First-principles data

Q: What does HSE06+D3 give for a 2D slab of SiS₂?
A: The lattice constant a is 3.260 Å, the mean distance to the nearest neighbour is 2.290 Å and the height between the outermost atoms is 2.608 Å.

Task: estimate the r2SCAN result for Mg2PdCu3 (R-3m).
Answer: lattice constant a 4.867 Å, lattice constant c 12.90 Å, density 6.507 g/cm³, mean distance to the nearest neighbour 2.599 Å and mean distance from Pd to its 12 nearest neighbours 2.715 Å

Q: What does r2SCAN give for tetragonal La₂Ir₃NiP₄ (P-4m2)?
A: The lattice constant a is 4.219 Å, the lattice constant c is 9.467 Å, the density is 10.22 g/cm³, the mean distance to the nearest neighbour is 2.551 Å and the mean distance from P to its 4 nearest neighbours is 2.402 Å.

Task: estimate the HSE06+D3 result for a 2D slab of LuOBr (2L, parallel, top-layer Br over bottom-layer O).
Answer: lattice constant a 3.756 Å, mean distance to the nearest neighbour 2.451 Å, height between the outermost atoms 16.56 Å and spacing of the two layers' centres 9.967 Å

Task: estimate the PBEsol result for cubic Ru₂NiAl (Fm-3m).
Answer: lattice constant a 5.862 Å, density 9.492 g/cm³, mean distance to the nearest neighbour 2.538 Å and mean distance from Ru to its 8 nearest neighbours 2.538 Å

Task: estimate the PBEsol result for orthorhombic Ni₂CuSn (Amm2).
Answer: lattice constant a 4.234 Å, lattice constant b 5.264 Å, lattice constant c 9.200 Å, density 9.706 g/cm³, mean distance to the nearest neighbour 2.541 Å and mean distance from Ni to its 12 nearest neighbours 2.620 Å

Q: What does HSE06 give for rhombohedral Sr₂SbBr (R-3m)?
A: The lattice constant a is 4.803 Å, the lattice constant c is 22.41 Å, the density is 4.194 g/cm³, the mean distance to the nearest neighbour is 3.293 Å and the mean distance from Sb to its 6 nearest neighbours is 3.239 Å.

Task: estimate the r2SCAN result for cubic CoN (F-43m).
Answer: lattice constant a 4.220 Å, density 6.448 g/cm³, mean distance to the nearest neighbour 1.827 Å and mean distance from Co to its 4 nearest neighbours 1.827 Å
Experimentally, it has a = 4.28 Å (zinc blende).

Task: estimate the r2SCAN result for tetragonal Y₃PSb₂ (I4/mmm).
Answer: lattice constant a 4.282 Å, lattice constant c 18.07 Å, density 5.423 g/cm³, mean distance to the nearest neighbour 2.929 Å and mean distance from Sb to its 6 nearest neighbours 3.059 Å

Task: estimate the r2SCAN result for tetragonal PtAg₅ (P4/mmm).
Answer: lattice constant a 2.865 Å, lattice constant c 12.33 Å, density 12.05 g/cm³, mean distance to the nearest neighbour 2.854 Å and mean distance from Ag to its 12 nearest neighbours 2.884 Å

Q: What does HSE06 give for hexagonal CaZnOS (P6₃mc)?
A: The lattice constant a is 3.758 Å, the lattice constant c is 11.46 Å, the density is 3.638 g/cm³, the mean distance to the nearest neighbour is 2.118 Å and the mean distance from Ca to its 3 nearest neighbours is 2.283 Å.
Experimentally, it has a = 3.757, c = 11.404 Å and a density of 3.66 g/cm³ (hexagonal, calculated from lattice parameters).

Task: estimate the r2SCAN+rVV10 result for a 2D slab of SnGeTe₂ (double layer, 180° relative rotation, Sn over a deeper Te site).
Answer: lattice constant a 4.135 Å, mean distance to the nearest neighbour 2.856 Å, height between the outermost atoms 13.87 Å and spacing of the two layers' centres 8.426 Å

Q: What does r2SCAN give for tetragonal TiCu₂Al (P4/mmm)?
A: The lattice constant a is 2.867 Å, the lattice constant c is 6.606 Å, the density is 6.177 g/cm³, the mean distance to the nearest neighbour is 2.572 Å and the mean distance from Ti to its 12 nearest neighbours is 2.760 Å.

Q: What does r2SCAN give for tetragonal ZrIr₂Cu (P4/mmm)?
A: The lattice constant a is 3.998 Å, the lattice constant c is 3.774 Å, the density is 14.84 g/cm³, the mean distance to the nearest neighbour is 2.749 Å and the mean distance from Zr to its 12 nearest neighbours is 2.775 Å.

Q: What does r2SCAN give for AlB2-type YB2 (P6/mmm)?
A: The lattice constant a is 3.300 Å, the lattice constant c is 3.864 Å, the density is 5.037 g/cm³, the mean distance to the nearest neighbour is 2.175 Å and the mean distance from Y to its 12 nearest neighbours is 2.713 Å.
As measured, it has a = 3.3 Å (AlB2 type) and a density of 5.05 g/cm³ (AlB2 type, calculated from lattice parameters).

Q: What does r2SCAN give for Li4Ag (I4/m) (remark: doubtful)?
A: The lattice constant a is 6.383 Å, the lattice constant c is 4.152 Å and the mean distance from Li to its 12 nearest neighbours is 2.888 Å.